Benchmark for MgLa2Ge2 (P4/mbm)

Lattice constant c: calculated: PBEsol 4.448 Å; r2SCAN 4.51 Å | measured: 4.486 Å (powder X-ray diffraction)
Lattice constant a: calculated: PBEsol 7.52 Å; r2SCAN 7.614 Å | measured: 7.591 Å (powder X-ray diffraction)